{"compound": "ordered Zr0.5Ti0.5Se2", "space_group": "P-4m2, No. 115", "system": "under an applied pressure of 0.5 GPa", "method": "GGA-PBEsol", "a-axis length [Å]": 4.491, "cell parameter along the c axis [Å]": 6.492, "volumetric mass density [g/cm³]": 5.771, "average nearest-neighbor distance [Å]": 2.610}
{"compound": "YLuSi2O7", "space_group": "C2", "system": "+2.25% uniaxial strain along [010], other dimensions held", "method": "MACE-MPA-0 (machine-learned potential)", "strain-induced change in total energy [meV/atom]": 4.068, "uniaxial tensile stress (negative in compression) [GPa]": 4.413}
{"compound": "ordered In0.125Ga0.75Al0.125N", "space_group": "P-42m, No. 111", "method": "GGA-PBE", "a-axis length [Å]": 4.595, "cell parameter along the c axis [Å]": 9.172, "volumetric mass density [g/cm³]": 5.764, "average nearest-neighbor distance [Å]": 1.964}
{"compound": "Ge3SSeTe", "space_group": "P3m1, No. 156", "method": "AM05", "orientationally averaged effective hole mass (harmonic average) [m0]": 0.138}
{"compound": "ordered Ge0.1875Si0.8125", "space_group": "Pm, No. 6", "system": "under biaxial strain of +1.5% in the (001) plane", "method": "GFN1-xTB (tight binding)", "orientationally averaged effective hole mass (harmonic average) [m0]": 0.307}
{"compound": "InGaAl2Sb4", "space_group": "P-4m2", "method": "PET-OMat-S (machine-learned potential)", "elastic stiffness constant C44 [GPa]": 31.96, "Voigt-Reuss-Hill Poisson ratio ν_VRH": 0.264, "empirical Vickers hardness estimate [GPa]": 3.662, "longitudinal wave velocity of the polycrystalline aggregate [km/s]": 3.988, "vt (polycrystal) [km/s]": 2.258, "Debye temperature from elastic constants [K]": 236.3}
{"compound": "Fe8CN", "space_group": "Fm-3m, No. 225", "method": "LDA", "remark": "doubtful: it includes the strain energy of another functional's geometry", "enthalpy of formation [eV per atom]": 0.00}
{"compound": "alpha-PtO2", "space_group": "P6_3mc, No. 186", "system": "ε_[1-100] = -1%, uniaxial", "method": "PBE+D3(BJ)", "strain-induced change in total energy [meV/atom]": 1.227, "uniaxial tensile stress (negative in compression) [GPa]": -3.071}
{"compound": "titanium oxide (TiO2)", "space_group": "P3_221, No. 154", "system": "+1.6% biaxial strain parallel to (0001), zero out-of-plane strain", "method": "GFN1-xTB (tight binding)", "remark": "without LO-TO splitting", "highest phonon wavenumber at q = 0 (without LO–TO splitting) [cm⁻¹]": 805, "measured": "unstrained TiO2 (rutile, P42/mnm): highest zone-centre phonon 826 cm⁻¹ (single crystal, B2g mode)"}
{"compound": "TiSi2C3", "space_group": "P3m1, No. 156", "system": "ε_[0001] = +1%, uniaxial", "method": "GGA-PBE", "a-axis length [Å]": 3.160, "cell parameter along the c axis [Å]": 15.89, "volumetric mass density [g/cm³]": 3.385, "average nearest-neighbor distance [Å]": 1.932, "minimum first-shell distance around C [Å]": 1.882, "maximum distance from C to its first-shell neighbors [Å]": 2.110}
{"compound": "B2 RuAl", "space_group": "Pm-3m", "system": "+1% biaxial strain in the (111) plane", "method": "r²SCAN", "calculated band gap [eV]": 0.00, "measured": "unstrained RuAl (Pm-3m): band gap 0 eV (metallic, no gap)"}
{"compound": "SnSi5C2Ge4", "space_group": "Pm", "system": "-1.5% biaxial strain in the (001) plane, other dimensions held", "method": "GGA-PBEsol", "mean in-plane stress σ∥ (positive = tensile) [GPa]": -3.386}
{"compound": "BiSbTe3", "space_group": "Cc, No. 9", "method": "GGA-PBE", "a-axis length [Å]": 11.66, "lattice parameter b [Å]": 8.193, "cell parameter along the c axis [Å]": 7.839, "volumetric mass density [g/cm³]": 6.636, "average nearest-neighbor distance [Å]": 2.940, "conventional unit cell angle β [degrees]": 107.5}
{"compound": "rocksalt AgCl", "space_group": "Fm-3m, No. 225", "system": "under biaxial strain of +1.6% in the (111) plane", "method": "GFN1-xTB (tight binding)", "cell volume per atom [A^3/atom]": 21.7, "measured": "unstrained AgCl (Fm-3m): volume 21.33 Å³/atom (diffraction)"}
{"compound": "Ga3Al3PAs5", "space_group": "P3m1", "method": "PET-OMat-S+D3(BJ) (machine-learned potential)", "cell volume per atom [A^3/atom]": 22.4}
{"compound": "tungsten titanium oxide (WTiO4)", "space_group": "Pmn2_1, No. 31", "system": "under an applied pressure of 6 GPa", "method": "r²SCAN", "calculated band gap [eV]": 0.00}